First-principles data

Calculations on scheelite-type TcKO₄ with r2SCAN yield a calculated smallest direct gap of 3.741 eV.
With r2SCAN, we obtain for cubic CaF₂ (ε_biax = +4.5% in the (001) plane) a calculated smallest direct gap of 7.536 eV. Experimentally, unstrained CaF2 (Fm-3m) has a smallest direct gap of 12.1 eV (far-UV reflectance).
Calculations on Mg₂Si in Fm3̄m, No. 225 with PW91 yield a calculated smallest direct gap of 1.957 eV. In the lab, it shows a smallest direct gap of 2.17 eV.
With PBE0@PBE, we obtain for ZrSiC2 in R3m (at 5 GPa) a calculated smallest direct gap of 2.442 eV.
With GW (G0W0 from PBE), we obtain for AlIn₂N₃ in I4̄m2, No. 119 a calculated smallest direct gap of 1.119 eV.
Calculations on KF in Fm-3m (-1.5% biaxial strain in the (001) plane) with GW (G0W0 from PBE) yield a calculated smallest direct gap of 9.913 eV. In the lab, unstrained KF (NaCl structure, Fm-3m) shows a band gap of 10.72 eV.
Calculations on AlBP2 in R3m with PBEsol yield a calculated smallest direct gap of 1.468 eV.
Calculations on AlSc₂N₃ in P3̄m1, No. 164 with HSE06 yield a calculated smallest direct gap of 3.086 eV.